Within PBE, Ta3CN2 [Amm2] (remark: doubtful: the average over energy may be far from the value at the Fermi level itself, and can even change the other way) is found to have a density of states within about 0.4 eV of the Fermi energy of 0.228 states/eV per atom.

When W0.75Mo0.25S2 (alloy, P63/mmc) is measured, the band gap is 2.27 eV (1 layer, 300 K, scanning tunnelling spectroscopy). Within rev-vdW-DF2, a neutral molybdenum-on-tungsten antisite (site 2 of 2) in ordered W0.75Mo0.25S2 [P-6m2] (cell size N_atoms = 48) is found to have a calculated widest gap in the density of states around E_F of 0.898 eV and a calculated energy of the lowest unoccupied state relative to the highest occupied state of 0.898 eV.

Within PBE, a nanosheet of CrTa3Se8 is found to have a work function Φ of 4.67 eV.

Within PBE0@PBE, a nanosheet of BiSbBr6 [R3] (1 layer thick) is found to have a VBM depth below vacuum of 7.65 eV.

LaAc3 [Pm-3m] was studied in r2SCAN, where its compression modulus equals 22 GPa.

A sheet of B4N3P [R-3m] (2 layers) was studied in PBE+D3(BJ), where its energy of cleavage equals 0.31 J m-2.

Within PBE, the (111) surface of Li2O (dilithium oxide) [Fm-3m] (21.4 Å thick layer) is found to have a surface energy per unit area of 0.53 J m-2.

Within WC, manganese at the zinc position (site 2 of 2) in Zn2MgO3 [P63mc] (site fraction 1/12) (remark: doubtful: it includes the strain energy of another functional's geometry) is found to have a substitutional energy of 0.37 eV.

A neutral phosphorus-on-boron antisite (4-fold site) in B2NP [P3m1] (cell size N_atoms = 36) was studied in PBE, where its greatest distance moved by any host atom equals 0.217 Å.

When SrFe2As2 (I4/mmm) is measured, the volume is 19.04 Å³/atom (diffraction). SrFe2As2 (strontium iron arsenide) [I4/mmm] was studied in PET-OMat-S (machine-learned potential), where its atomic volume equals 18.4 A^3/atom.

the (110) chalcopyrite silver gallium disulfide surface (6.0 Å thick layer) was studied in r2SCAN, where its VBM depth below vacuum equals 6.17 eV.

The (111) surface of Cu (copper) (4.2 Å thick layer) was studied in r2SCAN+D3(BJ), where its density of states within about 0.2 eV of the Fermi energy equals 0.334 states/eV per atom.

A neutral Se vacancy (site 2 of 3) in a sheet of ZrSSe (24-atom cell) was studied in HSE06 (remark: doubtful: the k-mesh, or the interpolation on it, may be too coarse), where its VBM depth below vacuum equals 5.09 eV.

Ni4Pd [R-3m] was studied in MACE-MPA-0 (machine-learned potential), where its atomic volume equals 12.0 A^3/atom.

Within WC, Al2In2S5O [C2] (remark: doubtful: it includes the strain energy of another functional's geometry) is found to have a heat of formation of -1.12 eV per atom.

Within PBE, the (110) ordered Sr0.5Ca0.5 surface [P4/mmm] (14.4 Å thick layer) is found to have a calculated energy gap of 0.00 eV.

Within PET-OMAD-S (machine-learned potential), Al4GaInP6 [C222] is found to have a heat of formation of -0.47 eV per atom.

Tl2Cs2Cl3F3 [R3m] was studied in PBE, where its heat of formation equals -1.81 eV per atom.

Within MACE-MPA-0 (machine-learned potential), Hg2ZnMg3O6 [C2] is found to have a heat of formation of -1.73 eV per atom.

GaLu3O6 [R-3] was studied in r2SCAN, where its Debye temperature from elastic constants equals 405.7 K.

the (10-10) NiCoTe4 surface [P-3m1] (13.3 Å thick layer) was studied in PBE, where its work function Φ equals 4.85 eV.

Within r2SCAN, the neutral nitrogen vacancy (next to 4 In and 2 Sc) in ordered Sc0.5In0.5N [Pmmn] (cell size N_atoms = 32) (remark: doubtful) is found to have a M_tot per cell of 0.185 Bohr magnetons and a highest spin magnetic moment among all atomic sites of 0.019 Bohr magnetons.

Nitrogen at the oxygen position (3-fold site) in ordered Zr0.75Ti0.25O2 [Fmm2] (site fraction 1/16) was studied in r2SCAN (remark: doubtful), where its highest spin magnetic moment among all atomic sites equals 0.567 Bohr magnetons.

Within LDA, a neutral indium-on-gold antisite (next to 3 Ag, 6 Au and 2 In) in InAgAu3 [P3m1] (30 atoms per supercell, pure elements as reference) is found to have a defect formation energy of -0.08 eV.

Within PBEsol, a slab cut parallel to the (0001) plane of Sb (elemental antimony) (approximately 11 Å thick) (remark: doubtful) is found to have a density of states within about 0.2 eV of the Fermi energy of 0.074 states/eV per atom.

Within PBEsol+D3(BJ), the (11-20) 2H-aluminum monophosphide surface (11.7 Å thick layer) is found to have a VBM depth below vacuum of 5.77 eV.

Within PBE, the (010) InHf surface [Pnma] (6.1 Å thick layer) (remark: doubtful: it includes the strain energy of another functional's geometry) is found to have a surface energy per unit area of 1.23 J m-2.

Within LDA, the (001) surface of PdNiSi2 [P21/m] (11.7 Å film) (remark: doubtful: it includes the strain energy of another functional's geometry) is found to have a surface energy per unit area of 2.00 J m-2.

TiNiCdTe4 [R3m] was studied in PBE+D2 (remark: doubtful: it includes the strain energy of another functional's geometry), where its heat of formation equals -0.23 eV per atom.

Within PBEsol, the (11-20) surface of RhCo [P-6m2] (3.9 Å film) is found to have a total magnetic moment per atom of 1.37 μB/atom.

Within optB88-vdW, the (010) WVSi4 surface [Cmmm] (3.9 Å thick layer) is found to have a work function Φ of 4.54 eV.

Within MACE-MPA-0 (machine-learned potential), the (100) surface of GaAl4As5 [Imm2] (8.1 Å film) is found to have a surface energy per unit area of 0.63 J m-2.